Crystal  Space group  System  Method  Remark  Result  lab value
intermetallic LaY$_{4}$  I4/m  -  HSE06  -  density of electronic states g(E) within roughly 0.2 eV on either side of the Fermi level 1.409 states/eV per atom; shear modulus (VRH average) 17.37 GPa; Young's modulus (Voigt–Reuss–Hill average) 44.74 GPa; total energy with respect to the R$\bar{3}$m structure 7.91 meV/atom; Poisson's ratio (Voigt–Reuss–Hill average) 0.288; aggregate compressional wave velocity V$_{P}$ 3.502 km/s  -
intermetallic CaLaAg$_{2}$Pb$_{2}$  P$\bar{3}$m1  with the lattice vectors of CaLaCu$_{2}$Pb$_{2}$  HSE06  -  density of electronic states g(E) within roughly 0.2 eV on either side of the Fermi level 0.324 states/eV per atom  -
B2 MnPd  Pm$\bar{3}$m  (111) plane strained biaxially by -3%  MS1  not the ground state  density of electronic states g(E) within roughly 0.2 eV on either side of the Fermi level 0.513 states/eV per atom; degree of spin polarisation around E$_{F}$ -42.18 %; largest on-site spin moment 4.091 μ_B; strain energy E$_{s}$ 26.62 meV/atom; average in-plane stress (tensile positive) -10.12 GPa  unstrained MnPd (P4/mmm): ordered moment 4.4 μB (for Mn, neutron diffraction)
intermetallic Hf$_{3}$Ga$_{5}$  Pmmm  -  HSE06  -  density of electronic states g(E) within roughly 0.2 eV on either side of the Fermi level 0.338 states/eV per atom  -
In$_{2}$GeS$_{4}$  I$\bar{4}$m2  at p = 8 GPa  r2SCAN  -  density of electronic states g(E) within roughly 0.2 eV on either side of the Fermi level 0.138 states/eV per atom  -
Y3CoTe  P21/m  +4.5% shear strain between [010] and [100]  r2SCAN  -  density of electronic states g(E) within roughly 0.2 eV on either side of the Fermi level 0.642 states/eV per atom; strain energy E$_{s}$ 5.952 meV/atom; shear stress τ 1.604 GPa  -
intermetallic LaSn  Cmcm  -  SCAN+rVV10  -  density of electronic states g(E) within roughly 0.2 eV on either side of the Fermi level 0.737 states/eV per atom; Fermi-surface average of v$_{F}$ 3.625 10⁵ m/s  -
TiRhCu4  F-43m  -  WC  -  density of electronic states g(E) within roughly 0.2 eV on either side of the Fermi level 0.763 states/eV per atom  -
Ru$_{3}$Ni$_{2}$Si$_{5}$ (ruthenium nickel silicide)  R$\bar{3}$m  -  PBEsol  -  density of electronic states g(E) within roughly 0.2 eV on either side of the Fermi level 0.733 states/eV per atom  -
Mo2TiSe6  P-31m  on the lattice of Zr2TiSe6  r²SCAN+rVV10  -  density of electronic states g(E) within roughly 0.2 eV on either side of the Fermi level 0.572 states/eV per atom; degree of spin polarisation around E$_{F}$ 97.25 %; largest on-site spin moment 1.884 μ_B  -
MnFe3PtNi  Pmm2  at 2.5 GPa  HSE12  -  density of electronic states g(E) within roughly 0.2 eV on either side of the Fermi level 0.215 states/eV per atom; degree of spin polarisation around E$_{F}$ -17.09 %; largest on-site spin moment 3.756 μ_B  -
Si$_{2}$Ge$_{3}$C  Cm  -  AM05  -  density of electronic states g(E) within roughly 0.2 eV on either side of the Fermi level 0.077 states/eV per atom  -
WReS2Se2  P-6m2  -  rev-vdW-DF2  -  density of electronic states g(E) within roughly 0.2 eV on either side of the Fermi level 0.477 states/eV per atom  -
LaPtAsO  P4/nmm  -  PBEsol  -  density of electronic states g(E) within roughly 0.2 eV on either side of the Fermi level 0.410 states/eV per atom  -
intermetallic Ti$_{3}$FeAl$_{4}$  P4/mmm  -  TASK  -  density of electronic states g(E) within roughly 0.2 eV on either side of the Fermi level 0.738 states/eV per atom  -
AcAgSeO$_{6}$  P312  -  r2SCAN  -  density of electronic states g(E) within roughly 0.2 eV on either side of the Fermi level 0.865 states/eV per atom  -
AlB2-type TaB$_{2}$  P6/mmm  with the lattice vectors of MoB$_{2}$  rev-vdW-DF2  -  density of electronic states g(E) within roughly 0.2 eV on either side of the Fermi level 0.332 states/eV per atom; Fermi-surface average of v$_{F}$ 8.840 10⁵ m/s; shear modulus (VRH average) 204.0 GPa; Young's modulus (Voigt–Reuss–Hill average) 510.4 GPa; single-crystal elastic constant C11 672.6 GPa; single-crystal elastic constant C12 155.9 GPa  unstrained TaB2 (P6/mmm): shear modulus 228 GPa (powder), Young's modulus 550 GPa
intermetallic FeNiAl$_{2}$  P4/mmm  -  PBEsol+SOC  -  density of electronic states g(E) within roughly 0.2 eV on either side of the Fermi level 0.563 states/eV per atom  -
intermetallic Ca$_{2}$Pd$_{3}$AgGa$_{4}$  P$\bar{4}$m2  -  PBEsol  -  density of electronic states g(E) within roughly 0.2 eV on either side of the Fermi level 0.495 states/eV per atom  -
Ge$_{7}$C  P$\bar{4}$3m  -  GFN1-xTB (tight binding)  -  density of electronic states g(E) within roughly 0.2 eV on either side of the Fermi level 0.093 states/eV per atom; shear modulus (VRH average) 36.11 GPa; Young's modulus (Voigt–Reuss–Hill average) 94.74 GPa; single-crystal elastic constant C11 125.0 GPa; single-crystal elastic constant C12 63.36 GPa; single-crystal elastic constant C44 40.16 GPa  -
Y3Sc3RhPbSi  P-6  -3.6% biaxial strain in the (0001) plane  AM05  doubtful: the average over energy may be far from the value at the Fermi level itself, and can even change the other way  density of electronic states g(E) within roughly 0.2 eV on either side of the Fermi level 1.061 states/eV per atom  -
intermetallic Au$_{3}$Cu$_{7}$  C2/m  under uniaxial strain of +2.4% in the [100] direction  HSE06  -  density of electronic states g(E) within roughly 0.2 eV on either side of the Fermi level 0.220 states/eV per atom  -
intermetallic IrRh$_{6}$In  P4/mmm  -  OFR2  -  density of electronic states g(E) within roughly 0.2 eV on either side of the Fermi level 0.904 states/eV per atom  -
Au$_{2}$Ag$_{6}$As (gold silver arsenide)  Immm  -  r2SCAN  -  density of electronic states g(E) within roughly 0.2 eV on either side of the Fermi level 0.284 states/eV per atom; shear modulus (VRH average) 24.12 GPa; Young's modulus (Voigt–Reuss–Hill average) 67.41 GPa; Poisson's ratio (Voigt–Reuss–Hill average) 0.397; aggregate compressional wave velocity V$_{P}$ 3.471 km/s; transverse sound velocity v$_{t}$ of the polycrystalline aggregate 1.433 km/s  -